Bi2 Ge1 Se4 [R-3m], pressurized to 1 GPa by RS-DDH → calculated band gap 0.53 eV
dilithium peroxide [C2/m] by PBE0 → calculated band gap 5.63 eV; vs measured: LiO (P63/mmc): optical gap = 3.0 eV (powder, 295 K, UV/Vis diffuse reflectance)
CdI2-type hafnium(IV) telluride, pressurized to 0.5 GPa by DFT (LDA) → calculated band gap 0.00 eV
Cu1 Ni1 Pt2 Zr8 [I4/mmm] by HISS → calculated band gap 0.00 eV
Ga1 V1 [Cmcm], lattice parameters set to TaGa values by BEEF-vdW → calculated band gap 0.00 eV; vs measured: unstrained Ga1 V1 (phase not stated): band gap = 0 eV (a metal, no gap)
V1 W1 [Cmmm], lattice parameters set to TaW values by MS-PBEl → calculated band gap 0.00 eV
Hf1 N1 O2 Y1 [I212121] by mTASK → calculated band gap 3.75 eV
Ba5 O8 Sr1 Zr1 [Immm] by hybrid DFT (HSE06) → calculated band gap 4.04 eV
RbKCa2As2 [P4mm] by DD-RSH-CAM → calculated band gap 2.23 eV
Cl6 Ge1 K2 Zn1 [R3] by DFT (r2SCAN) → calculated band gap 4.05 eV
Ga3 K3 S3 Se1 Te2 [P31m], lattice parameters set to Tl3Ga3S3Te2Se values by HSE06+D3(BJ) (remark: doubtful: a control may not isolate what it is meant to, or may not be quite as described) → calculated band gap 1.13 eV
Ag1 Al1 Ga1 Li1 S4 [I-4] by hybrid DFT (HSE06) → calculated band gap 2.93 eV
Ir1 Pt1 W2 [Amm2] by hybrid DFT (HSE06) → calculated band gap 0.00 eV
Cd6 Mg1 Te7 [R3m] by DFT (PBEsol) → calculated band gap 0.79 eV
Pt1 Si2 Sr1 [R-3m] by HISS → calculated band gap 0.00 eV
Mg1 O6 Sc2 Si1 [R-3] by hybrid DFT (HSE06) → calculated band gap 6.51 eV